nickel germanide (NiGe) [No. 129]; PBEsol; mean atomic volume 13 Å^3/atom [measured: NiGe (Pnma): volume 13.40 Å³/atom (diffraction)]
Au2 Ir1 Zn5 [No. 69]; PET-OMAD-S (machine-learned potential); mean atomic volume 14 Å^3/atom
Pb6S5 [C2/m]; PET-MAD-S 1.6 (machine-learned potential); mean atomic volume 27 Å^3/atom
Al4 As1 In4 N2 P5 [No. 44]; GFN1-xTB (tight binding); mean atomic volume 21 Å^3/atom